How well do first-principles methods describe Co4GeC13O13 (P-1)?

Volume: calculated: r2SCAN+rVV10 15 Å³/atom | lab: 16.55 Å³/atom (diffraction)